DFT results

Formula, Symmetry, Theory, r2SCAN band gap without spin-orbit coupling [eV], experiment
monoclinic C₄H₈Cl₂O₂Sn, "P2₁/c, no. 14", DFT-r2SCAN, 5.37, -
trigonal Ra₂SrSe₃, "P-3m1, no. 164", DFT-r2SCAN, 2.52, -
tetragonal Ba₃Zr₂Se₇, "I4/mmm, no. 139", DFT-r2SCAN, 0.42, -
trolleite (Al₄(PO₄)₃(OH)₃), -, DFT-r2SCAN, 6.57, -
monoclinic NaAs₂S₃, "Cm, no. 8", DFT-r2SCAN, 1.94, -
triclinic C₁₂H₂₂Se₂Si₂, "P-1, no. 2", DFT-r2SCAN, 3.69, -
rhombohedral RbNa₂LaBr₆, "R3, no. 146", DFT-r2SCAN, 4.37, -
tetragonal KLiBeS₂, "I-4m2, no. 119", DFT-r2SCAN, 3.69, -
orthorhombic ZnTeO₄, "Pnc2, no. 30", DFT-r2SCAN, 1.10, -
Sr3GeO5, I4/mcm, DFT-r2SCAN, 3.43, -
orthorhombic LaTeBr, "Pnma, no. 62", DFT-r2SCAN, 1.04, -
CsAgIn2Br8, P-3, DFT-r2SCAN, 2.39, -
orthorhombic Cs₅Au₄Br, "Immm, no. 71", DFT-r2SCAN, 2.65, -
monoclinic ZrTiPt₂Sn₂, "Pm, no. 6", DFT-r2SCAN, 1.06, -
Rb5GaBr6, C2/m, DFT-r2SCAN, 4.31, -
monoclinic K₂NHS₂O₇, "P2₁/c, no. 14", DFT-r2SCAN, 6.20, -
triclinic C₁₄H₁₆N₂O₂S, "P-1, no. 2", DFT-r2SCAN, 2.99, -
rhombohedral RaSrTe₂, "R-3m, no. 166", DFT-r2SCAN, 2.11, -
MgSnI4, C2/m, DFT-r2SCAN, 2.32, -
orthorhombic SnSeS, "Pmn2₁, no. 31", DFT-r2SCAN, 0.98, "SnSeS (alloy, P-3m1): band gap 1.59 eV (nanostructure, diffuse reflectance)"
rhombohedral RbNi₂Se₃, "R-3m, no. 166", DFT-r2SCAN, 0.54, -
orthorhombic FrBi₂Cl₇, "Cmmm, no. 65", DFT-r2SCAN, 2.15, -
Ac2CdN2Br2, C2/m, DFT-r2SCAN, 2.92, -
orthorhombic Al₃O₃N, "Pnma, no. 62", DFT-r2SCAN, 5.05, -
trigonal AgIn(BF₄)₂, "P-3, no. 147", DFT-r2SCAN, 4.04, -
monoclinic NaPaGeO₅, "C2/c, no. 15", DFT-r2SCAN, 3.70, -
Hg(NO3)(OH), P21/c, DFT-r2SCAN, 2.41, -
Ba10N5ClF4, R-3m, DFT-r2SCAN, 1.19, -
tetragonal LaPd₂F₁₁, "I4/mcm, no. 140", DFT-r2SCAN, 1.74, -
monoclinic Rb₃KMg₂Sn₂, "Pm, no. 6", DFT-r2SCAN, 0.42, -
monoclinic Tl₂Ni(CN)₄, "P2₁/c, no. 14", DFT-r2SCAN, 2.40, -
hexagonal MgAs₂O₆, "P6₃/mcm, no. 193", DFT-r2SCAN, 3.91, -